Computed values

- CoB2SnO6 in R-3: GGA-PBEsol net magnetic moment μ 0.30 μB/atom [experimental value: saturation moment per atom = 0.213 μB (powder, in a saturating field, 1.8 K, saturation magnetization in fields up to 14 T)]
- uranium iridium silicide (UIr₂Si₂) in P4/nmm, #129: HSE (remark: not the ground state) net magnetic moment μ 0.47 μB/atom
- CoPt₃ intermetallic in P4/nmm, #129: HSE (remark: doubtful: it relaxed to a cell whose proportions differ from the given one's by over 8%) net magnetic moment μ 0.94 μB/atom [experimental value: Co0.25Pt0.75 (Pm-3m): saturation moment per atom = 0.61 μB]
- FeCoZn intermetallic in P3m1, #156: GGA-PBEsol net magnetic moment μ 1.09 μB/atom
- B20 CrGe, external pressure of 9 GPa: TASK net magnetic moment μ 0.94 μB/atom
- HoSb₂O₄I in P4/mmm, #123: r²SCAN net magnetic moment μ 0.50 μB/atom
- C8H20AsLiO4 in C2/c: rVV10 net magnetic moment μ 0.06 μB/atom
- calcium iron molybdenum oxide (Ca₂FeMoO₆) in I4/m, #87, using the Sr₂FeMoO₆ cell parameters: WC net magnetic moment μ 0.40 μB/atom [experimental value: unstrained Ca2FeMoO6 (B-site ordered monoclinic double perovskite, P21/c): saturation moment per atom = 0.36 μB (ceramic, 5 K, SQUID magnetometry)]
- Mn₂CoPt₂Fe₃ intermetallic in Amm2, #38: GGA-PBEsol net magnetic moment μ 2.21 μB/atom
- KV₂S₂O in P4/mmm, #123, (001)-plane biaxial strain: -0.8%: GGA-PBEsol net magnetic moment μ 0.00 μB/atom
- TiCo₄Ir intermetallic in F4̄3m, #216: WC net magnetic moment μ 1.00 μB/atom
- Pb2FeBiO6 in Fm-3m: LDA+U net magnetic moment μ 0.50 μB/atom
- FeWO4Cl in Pmmn, spins up-up-down-down: LDA net magnetic moment μ 0.00 μB/atom
- praseodymium ruthenium silicide (PrRuSi) in P4/nmm, #129, using the PrNiSi cell parameters: r²SCAN (remark: 4f moments left out) net magnetic moment μ 0.00 μB/atom
- BaMnAs₂O₈ in C2/m, #12: HSE net magnetic moment μ 0.25 μB/atom
- PuIn₂ intermetallic in Cmmm, #65, (100)-plane biaxial strain: +2.25%: HSEsol (remark: not the ground state) net magnetic moment μ 0.00 μB/atom
- beta1-K₂UF₆: LDA net magnetic moment μ 0.22 μB/atom
- TiTaFeIr intermetallic in F4̄3m, #216: GGA-PBEsol net magnetic moment μ 0.38 μB/atom
- vanadium tin selenide (V₂Sn₃Se₁₀) in P3̄m1, #164, external pressure of 4 GPa: HSE06+D3(BJ) net magnetic moment μ 0.13 μB/atom
- ErPdSb in F-43m: HSE net magnetic moment μ 1.00 μB/atom
- CrCo₅ intermetallic in Cmmm, #65: optB88-vdW (remark: doubtful) net magnetic moment μ 0.53 μB/atom
- manganese ruthenium gold antimonide (Mn₂RuAuSb₂) in P4̄m2, #115: GGA-PBEsol net magnetic moment μ 1.18 μB/atom
- CeAu2Si2 in I4/mmm: GGA-PBEsol net magnetic moment μ 0.12 μB/atom
- Mn₂V₂Cr₃Ru intermetallic in Pmmm, #47: GGA-PBEsol (remark: doubtful) net magnetic moment μ 0.22 μB/atom
- indium iron gallium fluoride (InFeGaF₆) in C2, #5, ↑↓↑↓ spin order: PBEsol+U net magnetic moment μ 0.00 μB/atom
- VFeCoGa intermetallic in F4̄3m, #216, +1.6% [001] uniaxial strain: GGA-PBEsol net magnetic moment μ 0.24 μB/atom
- Zr₃CrSi₄C₈ in P1, #1: r²SCAN net magnetic moment μ 0.11 μB/atom
- PbNi2F6 in P-31m: HSE net magnetic moment μ 0.44 μB/atom
- NbW4CrN6 in P-6m2, spins ferromagnetic: HSE net magnetic moment μ 0.36 μB/atom
- lead manganese fluoride (PbMn₂F₆) in P3̄1m, #162: MS-PBEl net magnetic moment μ 1.11 μB/atom
- vanadium iron arsenide (VFeAs₂) in Pmc2₁, #26, FM configuration: WC net magnetic moment μ 0.28 μB/atom
- samarium scandium silicide (SmScSi) in I4/mmm, #139, (100)-plane biaxial strain: -2.4%: GGA-PBEsol net magnetic moment μ 2.02 μB/atom